Simulation summary

* WHfAg2S6 (space group R3): hybrid DFT (HSE06) computed widest gap near the Fermi level 0.704 eV, computed gap between filled and empty levels 0.704 eV
* Ni2CaSi2(100) surface (space group I4/mmm), film thickness 8.0 Å: DFT (PBE) computed band gap 0.00 eV
* rock-salt magnesium selenide (space group Fm-3m): DFT (PBEsol) bulk modulus 66 GPa [expt.: bulk modulus 62.8 GPa (powder, energy-dispersive X-ray diffraction under pressure)]
* AlN (space group F-43m), (110) surface, 7.7 Å film: r2SCAN+rVV10 electron affinity 2.88 eV [expt.: AlN (P63mc): electron affinity 1.9 eV]